First-principles data

Formula & Space group & observed & Theory & Remark & Result \\
\hline
Fe3P & I-4 & a = 9.11, c = 4.458 Å (D0_e) & revPBE & - & a-axis lattice constant 9.113 Å; lattice constant c 4.403 Å \\
stibnite-type Bi$_2$S$_3$ & - & a = 11.345, b = 3.994, c = 11.193 Å (diffraction, on the paper's own axes) & BEEF-vdW & - & a-axis lattice constant 11.923 Å; lattice parameter b 4.049 Å; lattice constant c 11.331 Å \\
KYbSiS$_4$ & P2$_1$ & a = 6.316, b = 6.557, c = 8.571 Å (single crystal, 298 K, single-crystal X-ray diffraction, on the paper's own axes) & BEEF-vdW & - & a-axis lattice constant 6.538 Å; lattice parameter b 6.688 Å; lattice constant c 8.673 Å; β angle 107.41 degrees \\
monoclinic PbCrO$_4$ & - & b = 7.406 Å (4.5 K, time-of-flight neutron powder diffraction, on the paper's own axes) & revPBE+D3 & D3 may have made this false & a-axis lattice constant 6.877 Å; lattice parameter b 7.508 Å; lattice constant c 8.831 Å; β angle 127.74 degrees \\
Y2Mo4O15 & P21/c & a = 6.811, b = 9.583, c = 10.512 Å (monoclinic, single crystal, 293 K, single-crystal X-ray diffraction, on the paper's own axes) & vdW-DF2 & - & a-axis lattice constant 7.056 Å; lattice parameter b 9.774 Å; lattice constant c 10.775 Å; β angle 105.35 degrees \\
chalcopyrite MgSiP$_2$ & I-42d & a = 5.72, c = 10.11 Å & BEEF-vdW & - & a-axis lattice constant 5.736 Å; lattice constant c 10.296 Å \\
Sb2O5 & C2/c & a = 12.65, b = 4.78, c = 5.42 Å (powder, X-ray diffraction, on the paper's own axes) & DFT-PBEsol & - & a-axis lattice constant 12.728 Å; lattice parameter b 4.832 Å; lattice constant c 5.464 Å; β angle 103.69 degrees \\
LiNiPO4 & Pnma & a = 10.02 Å (olivine, orthorhombic Pnma, Pnma setting, on the paper's own axes) & PBE+U & - & a-axis lattice constant 10.207 Å; lattice parameter b 5.945 Å; lattice constant c 4.740 Å \\